We ran LDA on GeSi7C7Sn [P3m1] (+0.5% uniaxial strain along [0001]) and found that its average volume per atom is 11.9 Å^3/atom.
We ran PBE on ScSnSe2I [I-4m2] and found that its average volume per atom is 34.2 Å^3/atom.
We ran r2SCAN on GeSiO4 [P2] and found that its average volume per atom is 13.1 Å^3/atom.
We ran r2SCAN on TiMo [Cmmm] and found that its average volume per atom is 15.9 Å^3/atom.
When Pt2Sn [P63/mmc] (at 20 GPa) is calculated with PBEsol, the average volume per atom is 15.5 Å^3/atom.
We ran PET-MAD-S 1.6+D3(BJ) (machine-learned potential) on Sb4S3Se3 [P2_1/m] (+1% biaxial strain in the (001) plane) and found that its average volume per atom is 26.5 Å^3/atom.
We ran MACE-MPA-0 (machine-learned potential) on Cu2GaAlSe4 [I-4] and found that its average volume per atom is 22.5 Å^3/atom.
Experiment gives unstrained TiSi2 (Fddd) a volume of 14.14 Å³/atom (diffraction). We ran PBE on C54 TiSi2 (-1.2% biaxial strain in the (001) plane) and found that its average volume per atom is 13.9 Å^3/atom.
In experiments on MoB2 (P6/mmm), the volume is 8.36 Å³/atom (diffraction). When MoB2 [P6_3/mmc] is calculated with r2SCAN+rVV10, the average volume per atom is 9.1 Å^3/atom.
When Hf3Co3Ge2Si [P-62m] is calculated with PET-OMat-S (machine-learned potential), the average volume per atom is 14.9 Å^3/atom.
In the lab, ZrC (Fm-3m) at ambient pressure shows a volume of 12.98 Å³/atom (298 K, diffraction). When rock-salt ZrC [Fm-3m] (at 15 GPa) is calculated with PBEsol, the average volume per atom is 12.0 Å^3/atom.
We ran rev-vdW-DF2 on CuSb4AlTe8 [C2/m] (-2% uniaxial strain along [010]) and found that its average volume per atom is 29.4 Å^3/atom.
When Ge2V2Te5 [P-3m1] is calculated with rVV10, the average volume per atom is 27.2 Å^3/atom.
In the lab, TaB (Cmcm) shows a volume of 11.21 Å³/atom (diffraction). When TaB [Fm-3m] is calculated with optB88-vdW, the average volume per atom is 12.1 Å^3/atom.
We ran PET-OMat-S (machine-learned potential) on PtSTe [Cm] and found that its average volume per atom is 22.4 Å^3/atom.
When LiAuSb [F-43m] is calculated with PBE, the average volume per atom is 22.2 Å^3/atom.
When RuO2 (P42/mnm) is measured, the volume is 10.46 Å³/atom (diffraction). We ran PBE on RuO2 [P4_2/mnm] and found that its average volume per atom is 10.7 Å^3/atom.
When Sr2TiSnO6 [P4mm] (+1.5% biaxial strain in the (001) plane) is calculated with LDA, the average volume per atom is 12.5 Å^3/atom.
Measurements on Ti2Ga (P63/mmc) find a volume of 16.15 Å³/atom (diffraction). We ran PBE on Ti2Ga [P6_3/mmc] and found that its average volume per atom is 16.2 Å^3/atom.
When Pt2PdNiGe4 [Pm] (-1.5% uniaxial strain along [001]) is calculated with PBEsol, the average volume per atom is 15.3 Å^3/atom.
Measurements on unstrained WS2 (P63/mmc) find a volume of 17.68 Å³/atom (diffraction). We ran rVV10 on 2H-WS2 [P63/mmc] (-1.5% uniaxial strain along [11-20]) and found that its average volume per atom is 18.5 Å^3/atom.
We ran PET-OMat-S (machine-learned potential) on In3AlO6 [Cm] (at 4 GPa) and found that its average volume per atom is 12.8 Å^3/atom.
We ran PBEsol on Bi2RuAlO6 [R-3] and found that its average volume per atom is 11.5 Å^3/atom.
We ran PBEsol on BaSrTi2O6 [R3m] (-1% biaxial strain in the (0001) plane) and found that its average volume per atom is 12.2 Å^3/atom.
We ran rev-vdW-DF2 on GeBi3SbTe7 [P3m1] (-4.5% biaxial strain in the (0001) plane) and found that its average volume per atom is 31.6 Å^3/atom.
We ran MACE-MPA-0+D3(BJ) (machine-learned potential) on SrHgPBr [Pmm2] (-2% uniaxial strain along [010]) and found that its average volume per atom is 30.0 Å^3/atom.
When TaSi3C3Sn [R3m] is calculated with rev-vdW-DF2, the average volume per atom is 13.4 Å^3/atom.
We ran PET-OMAD-S (machine-learned potential) on PtNiSi2 [Pmn2_1] (+2.25% uniaxial strain along [010]) and found that its average volume per atom is 13.5 Å^3/atom.
We ran PBEsol on marcasite-type FeP2 [Pnnm] and found that its average volume per atom is 12.3 Å^3/atom.
When TaWMo2Si8 [Cmm2] is calculated with SevenNet-l3i5 (machine-learned potential), the average volume per atom is 13.9 Å^3/atom.
When Cd2SnZnO4 [Amm2] (at 2 GPa) is calculated with PBE+D3(BJ), the average volume per atom is 13.6 Å^3/atom.
When SrS (Fm-3m) is measured, the volume is 27.26 Å³/atom (diffraction). We ran PBE on rock-salt SrS and found that its average volume per atom is 27.9 Å^3/atom.